{"compound": "Sn₂GeSi₂", "space_group": "Imm2", "method": "BLYP", "calculated band gap E_g [eV]": 0.00}
{"compound": "Ag₃Cd", "space_group": "P6₃/mmc", "system": "-1% uniaxial strain along [11-20]", "method": "PBEsol", "unit-cell parameter a [Å]": 5.811, "unit cell dimension c [Å]": 4.762, "crystallographic density D_x [g cm⁻³]": 10.48, "mean distance to the closest neighbouring atom [Å]": 2.862, "shortest Cd–neighbor distance in the first coordination shell [Å]": 2.872, "maximum distance from Cd to its first-shell neighbors [Å]": 2.918}
{"compound": "NaBiS₂ (sodium bismuth disulfide)", "space_group": "R3̄m", "system": "at 3 GPa", "measured": "NaBiS2 (alloy, Fm-3m): band gap 1.4 eV (nanostructure, optical absorption)", "method": "GW (G0W0@PBE)", "calculated direct gap E_g,dir [eV]": 2.207}
{"compound": "Ni₃GeSi₂", "space_group": "Pmm2", "system": "+2% biaxial strain in the (001) plane, other dimensions held", "method": "PBE", "electronic density of states near the Fermi level (within about 0.4 eV) [states/eV per atom]": 0.318, "strain energy per atom [meV atom⁻¹]": 9.809, "half-trace of the in-plane stress tensor (compression negative) [GPa]": 6.132}
{"compound": "Zn₂Al₂O₅", "space_group": "P6₃/mmc", "method": "SevenNet-0 (machine-learned potential)", "elastic tensor component C44 [GPa]": 53.93, "isotropic Poisson ratio (VRH)": 0.354, "speed of sound (longitudinal, polycrystalline) [km s⁻¹]": 7.199, "transverse acoustic velocity v_T in polycrystalline form [km s⁻¹]": 3.421, "Θ_D (elastic) [K]": 522.0}
{"compound": "Hf₂P", "space_group": "P6̄2m", "system": "+3% biaxial strain in the (0001) plane", "method": "PBEsol", "electronic density of states near the Fermi level (within about 0.2 eV) [states/eV per atom]": 0.892, "strain energy per atom [meV atom⁻¹]": 20.44, "half-trace of the in-plane stress tensor (compression negative) [GPa]": 4.691}
{"compound": "Ba2CoCuO6", "space_group": "P-3m1", "system": "-4.5% uniaxial strain along [0001]", "method": "PBEsol", "unit-cell parameter a [Å]": 5.670, "unit cell dimension c [Å]": 4.594, "crystallographic density D_x [g cm⁻³]": 6.403, "mean distance to the closest neighbouring atom [Å]": 2.060, "shortest Co–neighbor distance in the first coordination shell [Å]": 1.861, "maximum distance from Co to its first-shell neighbors [Å]": 1.861}
{"compound": "Zn₂SeTe", "space_group": "P2", "measured": "ZnSe0.5Te0.5 (alloy, F-43m): band gap 2.12 eV", "method": "PBEsol", "calculated band gap E_g [eV]": 0.42}
{"compound": "elpasolite caesium lithium yttrium chloride", "system": "at 6 GPa", "measured": "Cs2LiYCl6 (Fm-3m) at ambient pressure: volume 28.82 Å³/atom (diffraction)", "method": "LDA", "volume per atom [Å^3/atom]": 22.7}
{"compound": "BiTaTe₄", "space_group": "Pmn2₁", "system": "+1.6% biaxial strain in the (001) plane", "method": "PBE+D3(BJ)", "volume per atom [Å^3/atom]": 30.9}
{"compound": "beta-disilver telluride", "system": "+1.5% shear strain between [010] and [100]", "method": "r2SCAN", "mean distance to the closest neighbouring atom [Å]": 2.864, "shortest Te–neighbor distance in the first coordination shell [Å]": 2.868, "maximum distance from Te to its first-shell neighbors [Å]": 3.213}
{"compound": "Zr3Zn", "space_group": "Pmm2", "method": "revTPSS", "remark": "doubtful", "average v_F [10⁵ m/s]": 2.312}
{"compound": "Ca₂In₃As₃", "space_group": "P4mm", "system": "-1% uniaxial strain along [110]", "method": "LDA", "electronic density of states near the Fermi level (within about 0.2 eV) [states/eV per atom]": 0.280}
{"compound": "As₂O₃ (arsenious oxide)", "system": "freestanding sheet", "method": "vdW-DF2", "IP [eV]": 6.34}
{"compound": "PbFeNb2O7", "space_group": "Cmc21", "method": "r2SCAN", "maximum spin magnetic moment on a single atom [Bohr magnetons]": 3.630}
{"compound": "Al₂TeSe", "space_group": "R3m", "method": "PBE+D3(BJ)", "remark": "doubtful", "average electron effective mass [m_e]": 0.40}
{"compound": "Cd₅Pb₃Te₈", "space_group": "Cm", "method": "PBE+D3", "average electron effective mass [m_e]": 0.21}
{"compound": "InAlO3", "space_group": "R3m", "system": "-2% biaxial strain in the (11-20) plane", "method": "AM05", "strain energy per atom [meV atom⁻¹]": 8.166, "half-trace of the in-plane stress tensor (compression negative) [GPa]": -5.819}
{"compound": "Nd2Li3Ag", "space_group": "R-3m", "system": "+2% uniaxial strain along [0001]", "method": "PBEsol", "average strain perpendicular to the loading direction [%]": -0.442}
{"compound": "Y₃AlO₆", "space_group": "R3", "method": "MACE-MPA-0 (machine-learned potential)", "volume per atom [Å^3/atom]": 13.0}
{"compound": "Ti4Si3Ge", "space_group": "P2/m", "system": "+0.8% uniaxial strain along [001]", "method": "PBEsol", "electronic density of states near the Fermi level (within about 0.2 eV) [states/eV per atom]": 0.523, "strain energy per atom [meV atom⁻¹]": 0.459, "uniaxial stress (tension positive) [GPa]": 1.361}
{"compound": "TiSi₇C₈", "space_group": "P3m1", "system": "-4.5% biaxial strain in the (0001) plane", "method": "GFN1-xTB (tight binding)", "remark": "doubtful: the gap is so narrow that the bands may be crossed or inverted", "calculated band gap E_g [eV]": 0.02}
{"compound": "D022 tantalum trialuminide", "system": "at 4 GPa", "measured": "TaAl3 (I4/mmm) at ambient pressure: volume 15.75 Å³/atom (293 K, diffraction)", "method": "CHGNet 0.3.0 (machine-learned potential)", "volume per atom [Å^3/atom]": 15.4}
{"compound": "W₂MoO₉", "space_group": "Cmmm", "system": "-1.6% biaxial strain in the (001) plane", "method": "PW91", "calculated direct gap E_g,dir [eV]": 0.990}
{"compound": "SiO₂ (silicon(IV) oxide)", "space_group": "C2/c", "measured": "volume 17.22 Å³/atom (diffraction)", "method": "MACE-MPA-0 (machine-learned potential)", "volume per atom [Å^3/atom]": 15.8}
{"compound": "MnAs (manganese monoarsenide)", "space_group": "P6₃/mmc", "system": "started as wurtzite", "method": "r2SCAN", "remark": "not the ground state; doubtful", "average v_F [10⁵ m/s]": 6.885}
{"compound": "CoNiCu", "space_group": "I4mm", "method": "PBEsol", "unit-cell parameter a [Å]": 2.464, "unit cell dimension c [Å]": 10.58, "crystallographic density D_x [g cm⁻³]": 9.367, "mean distance to the closest neighbouring atom [Å]": 2.426}
{"compound": "Cd₃Ag₃AsP₂", "space_group": "P6̄", "method": "PBE", "calculated band gap E_g [eV]": 0.00}
{"compound": "CuAu-ordered Ga₂AsSb", "method": "PBEsol", "remark": "doubtful", "crystallographic density D_x [g cm⁻³]": 5.417}
{"compound": "W₄Ag₃", "space_group": "Fmm2", "method": "vdW-DF-cx", "electronic density of states near the Fermi level (within about 0.2 eV) [states/eV per atom]": 0.609}
{"compound": "Sn₂HfS₆", "space_group": "P3̄m1", "system": "-3% biaxial strain in the (0001) plane", "method": "PBEsol", "average electron effective mass [m_e]": 0.47}
{"compound": "BiSbSeTe₂", "space_group": "Cm", "system": "+3% biaxial strain in the (001) plane", "method": "PBE+D3(BJ)", "unit-cell parameter a [Å]": 20.73, "b [Å]": 4.366, "unit cell dimension c [Å]": 7.186, "crystallographic density D_x [g cm⁻³]": 6.854, "mean distance to the closest neighbouring atom [Å]": 2.984, "shortest Se–neighbor distance in the first coordination shell [Å]": 2.866}